First-principles data

formula & symmetry & case & method & remark & result & experiment \\
\hline
Hg₂CdI₆ & I-42m & - & r2SCAN & - & net moment 0.0 μB per atom & - \\
CsLuZnSe₃ & Cmcm & - & r²SCAN+rVV10 & - & volume 29 Å³ per atom & - \\
BaHfSiO₅ & C2/c & - & PBE & - & density 6.04 g/cm³; energy above competing phases 40 meV/atom; cohesive energy 6.69 eV/atom & - \\
KCdCl3 & Pnma & - & G0W0 from r²SCAN, before the exciton & - & computed band gap by G0W0, before the exciton 6.25 eV & - \\
natisite-type Li₂TiGeO₅ & - & - & r2SCAN & - & shear modulus 56.6 GPa; Young's modulus 144 GPa & - \\
Na₂CuNiCl₆ & P2₁/c & - & r²SCAN+rVV10 & - & volume 20 Å³ per atom & - \\
Rb₂KFeF₅ & Pmm2 & - & HSE06 & - & computed least direct gap 3.31 eV; density 3.58 g/cm³ & - \\
CsPd₃Pb₅ & P6/mmm & - & r2SCAN & - & energy of formation -0.3 eV per atom & - \\
vacancy-ordered double perovskite Cs₂PtI₆ & - & gap: HSE06, wavelength: 589, thickness: 500 & PBE with spin-orbit coupling, by independent particles and with the shift to HSE06's gap, at long wavelengths & - & long-wave refractive index by independent particles with spin-orbit coupling 2.51; long-wave birefringence by independent particles with spin-orbit coupling 0.000 & - \\
fcc Ca & Fm-3m & - & r2SCAN & - & volume 43 Å³ per atom & volume 43.93 Å³/atom (298 K, diffraction) \\
Sc2ClF5 & Pm & - & r²SCAN+rVV10 & - & volume 19 Å³ per atom & - \\
K₃Cu₃MnF₁₂ & C2/c & - & a study of an altermagnet's splitting in HSE06 (with r²SCAN's k-mesh correction) & from a coarse k-mesh & mean altermagnetic splitting in HSE06 0.078 eV & - \\